{"formula": "monoclinic CuNbO3", "sg": "#12", "xc": "HSE06", "highest Γ-point phonon frequency without LO–TO splitting (HSE06) [cm^-1]": 926, "HSE06 integrated intensity of the strongest infrared band [km/mol per formula unit]": 1314, "ΣI_IR/V (all modes, HSE06) [km/mol per Å³]": 97.46, "fraction of the total IR intensity in the strongest line (HSE06) [%]": 19, "frequency ω of the mode with the highest IR intensity at the HSE06 level [cm^-1]": 777}
{"formula": "zinc-blende GaN", "xc": "HSE06", "highest Γ-point phonon frequency without LO–TO splitting (HSE06) [cm^-1]": 550, "HSE06 integrated intensity of the strongest infrared band [km/mol per formula unit]": 1808, "ΣI_IR/V (all modes, HSE06) [km/mol per Å³]": 79.47, "fraction of the total IR intensity in the strongest line (HSE06) [%]": 100, "frequency ω of the mode with the highest IR intensity at the HSE06 level [cm^-1]": 550, "experimental value": "highest zone-centre phonon = 552 cm⁻¹"}